compound, space group, case, measured, method, remark, result
orthorhombic carbon, #69, "sheet, number of layers: 1", "C (graphene, P63/mmc): work function 4.6 eV (monolayer)", DFT-LDA, -, work function φ 4.48 eV
NbMo, Cmmm, "(010) surface, 13.6 Å film", -, GGA-PBEsol, -, density of states within about 0.2 eV of the Fermi energy 0.780 states/eV per atom
hexagonal Tl₃Cl₂I, #187, "neutral I monovacancy, 24-atom cell, chemical potentials of the pure elements", -, GGA-PBEsol, -, ΔEf 3.00 eV
orthorhombic Cs₂PtCl₃F₃, #42, "neutral Pt monovacancy, 36-atom cell, chemical potentials of the pure elements", -, r²SCAN+rVV10, doubtful: it includes the strain energy of another functional's geometry, ΔEf 5.56 eV
trigonal CuAl₃(10-10) surface, #164, 9.7-Å-thick slab, -, rSCAN, -, density of states within about 0.2 eV of the Fermi energy 0.299 states/eV per atom
rhombohedral TiSi₄C₅, #160, "neutral C monovacancy (site 4 of 5), supercell size: 40 atoms", -, GGA-PBEsol, "doubtful: the moment doesn't fit the electron count, so bands are partly filled on this k-mesh", calculated widest band gap in the vicinity of the Fermi level 0.251 eV; calculated HOMO-LUMO gap 0.000 eV
orthorhombic Cd₂ZnS₃, #44, "neutral Cd antisite on the Zn site, 30-atom cell, chemical potentials of the pure elements", -, PET-OMat-S (machine-learned potential), -, ΔEf 0.35 eV
trigonal Au₃In₂Ga₄, #164, -, -, MACE-MPA-0 (machine-learned potential), -, VRH shear modulus G 13.39 GPa; VRH-averaged elastic modulus E 37.41 GPa; single-crystal elastic constant C11 81.92 GPa; single-crystal elastic constant C12 51.61 GPa; single-crystal elastic constant C13 49.53 GPa; single-crystal elastic constant C33 81.97 GPa
rhombohedral CdFeO₂, #166, "N atom occupying an O lattice site, 25% N doping", -, r²SCAN, -, density of states within about 0.4 eV of the Fermi energy 0.474 states/eV per atom; degree of spin polarisation around EF -79.50 %; net spin magnetisation per cell 9.019 μ_B; largest on-site spin moment 3.941 μ_B
NbPbS2, P63/mmc, "Te substituting for S, 1 in 16", -, DFT-LDA, -, ΔE_sub 1.71 eV
orthorhombic YNi₂Rh₃, #65, -, -, GGA-PBEsol, -, mean Rh–neighbor distance (6 nearest neighbors) 2.543 Å
GaSb₃Se₂Te₄, -, sheet, -, GGA-PBEsol, -, unit-cell parameter a 4.096 Å; b-axis lattice constant 7.132 Å; average nearest-neighbor distance 2.834 Å; thickness t measured between outermost atomic centres 6.858 Å; mean Ga–neighbor distance (6 nearest neighbors) 2.783 Å